DFT results

* ordered Ta₀.₂Nb₀.₈C in R3̄m, rhombohedral, at p = 6 GPa: DFT-r2SCAN atomic volume 11.0 Å^3/atom
* C6H14N2 in P21/c: HSE06+D3 min. C–1NN distance 1.090 Å, maximum first-shell bond length around carbon 1.106 Å
* C₁₆H₆N₄O₄ in P2₁, monoclinic, at p = 1.5 GPa: HSE06+D3(BJ) atomic volume 9.9 Å^3/atom [lab value: C16H6N4O4 (P21) at ambient pressure: volume 10.83 Å³/atom (100 K, diffraction)]
* YPtSiGe in Cm: DFT-PBEsol atomic volume 18.5 Å^3/atom
* Ga₂AlP₂As in I4/mmm, tetragonal, lattice fixed to that of In₂AlP₂As: DFT-PBEsol electronic DOS in a window of about ±0.2 eV centered on the Fermi energy 0.569 states/eV per atom
* Mn₃Co₃Ni₂ in Immm, orthorhombic: DFT-HSE06 magnetic moment per atom 2.21 μ_B/atom
* MnHgF₂ in C2/m, monoclinic, (001) biaxial strain, ε = +2%: DFT-PBEsol atomic volume 18.9 Å^3/atom
* PtPd₇ in Cmmm, orthorhombic: PET-MAD-S 1.6 (machine-learned potential) atomic volume 14.9 Å^3/atom